Calculated properties

DFT-PBE run on monoclinic Ag11 Cu1 Sn4 (Pm, monoclinic), -1% biaxial strain in the (001) plane finished: unit cell dimension a = 5.166 Å, cell parameter along the b axis = 4.747 Å, c = 12.33 Å, density = 9.475 g/cm3, mean nearest-neighbor separation = 2.925 Å, minimum distance from Ag to its nearest neighbors = 2.877 Å
DFT-HSE06 run on tetragonal Mn1 Rb1 Sb1 (P4/nmm, tetragonal), on the lattice of CsMnSb finished: calculated smallest direct gap = 1.462 eV, largest atomic spin magnetic moment = 4.305 μB; vs expt.: unstrained Mn1 Rb1 Sb1 (P4/nmm): ordered moment 4.22 μB (for Mn, at 9.9 K, by neutron diffraction)
DFT-PBEsol run on trigonal Ga3 In1 N4 (P3m1, trigonal) finished: conduction-band effective mass = 0.11 m_e
HSE06@PBE run on Bi4 Ge1 Sn1 Te8, 2D form, +0.75% uniaxial strain in its plane, at right angles to a shortest lattice vector finished: calculated smallest direct gap = 1.260 eV
HSE03 run on Ga1 In1 Se2, 2D form, +1.6% uniaxial strain along a shortest lattice vector finished: calculated smallest direct gap = 2.000 eV
DFT-PBE run on orthorhombic Hf1 O8 Si2 Zr1 (Cmm2, orthorhombic) finished: cell volume per atom = 10.4 Å³/atom
MACE-MPA-0 (machine-learned potential) run on monoclinic Ge1 O16 Si1 Zr6 (C2, monoclinic) finished: lowest q = 0 optical phonon frequency ν_opt (minus sign if imaginary) = 88.03 cm-1
PBE0@PBE run on t-ZrO2, +1% uniaxial strain along [110] finished: calculated band gap Eg = 6.72 eV; vs expt.: unstrained ZrO2 (tetragonal, P42/nmc): band gap 5.78 eV (direct)
MACE-MPA-0 (machine-learned potential) run on orthorhombic Fe1 Mn1 Ni6 (Pmm2, orthorhombic) finished: G_VRH = 83.42 GPa, aggregate Young's modulus Y (VRH) = 217.6 GPa, νH = 0.304, polycrystalline longitudinal elastic wave velocity vl = 5.891 km s⁻¹, aggregate shear-wave velocity VS = 3.126 km s⁻¹, Debye temperature from elastic constants = 464.1 K
SevenNet-l3i5 (machine-learned potential) run on rhombohedral Al1 Ga2 O6 Sc1 (R3, rhombohedral) finished: lowest q = 0 optical phonon frequency ν_opt (minus sign if imaginary) = 157.7 cm-1
PBE+D3(BJ) run on TiSnS3Se (P3m1), +2.4% biaxial strain in the (0001) plane, other dimensions held finished: strain energy = 10.68 meV/atom, average of the two in-plane principal stresses (tension taken as positive) = 3.255 GPa
HSE06@PBE run on rhombohedral Ag2 Nb1 O6 Ta1 (R3, rhombohedral) finished: calculated smallest direct gap = 3.743 eV